At the LDA level, Cu1 F4 Mg1 [#14] shows a computed band gap E_g of 0.30 eV.
At the PBEsol+DMFT level, Mn1 N1 [#139] shows a computed band gap E_g of 0.00 eV.
At the DD-RSH-CAM level, Ca1 Ga2 S4 [#66] shows a computed band gap E_g of 4.51 eV. When Ca1 Ga2 S4 (orthorhombic, Fddd) is measured, the band gap is 4.2 eV.
According to r2SCAN, Pb4 S4 Se1 Sn1 [#166] (biaxially strained by -2% in the (0001) plane) (remark: doubtful: the gap is so narrow that the bands may be crossed or inverted) has a computed band gap E_g of 0.09 eV.
At the LDA level, AlPS4 [I-4] (-3% biaxial strain in the (001) plane) shows a computed band gap E_g of 2.14 eV.
According to AM05, stannite-type CuMn2InSe4 [I-42m] (-2.25% biaxial strain in the (001) plane) has a computed band gap E_g of 0.89 eV.
At the HSE06 level, Al2 Ca1 O4 [#11] shows a computed band gap E_g of 6.91 eV.
According to B3LYP, GeSiC2 [R3m] (-0.5% uniaxial strain along [0001]) has a computed band gap E_g of 1.88 eV.
At the HSE12s level, Ba1 Ge1 Sr1 Zn1 [#38] shows a computed band gap E_g of 0.00 eV.
According to PBEsol+D3(BJ), ordered HgSe₀.₅Te₀.₅ [#160] (biaxially strained by +4.5% in the (112̄0) plane) has a computed band gap E_g of 0.00 eV.
According to r2SCAN, Os1 P4 Si4 [#1] (uniaxial strain ∥ [010]: -3%) has a computed band gap E_g of 1.47 eV.
According to OFR2, Ba2CaTaS6 [C2/m] has a computed band gap E_g of 0.00 eV.
According to HSE06, Au1 Mg1 Pd1 Pt1 [#47] has a computed band gap E_g of 0.00 eV.
At the PBEsol level, Sr1 Te1 [#221] (with the lattice vectors of BaTe) shows a computed band gap E_g of 0.46 eV. In the lab, unstrained Sr1 Te1 (Fm-3m) shows a smallest direct gap of 3.6 eV (optical spectroscopy).
According to HSE06, Sc4Sb3Se [Pm-3m] has a computed band gap E_g of 0.00 eV.
At the HSE06 level, ScCo4Zn [F-43m] (+4.5% uniaxial strain along [111], other dimensions held) shows a computed band gap E_g of 0.00 eV.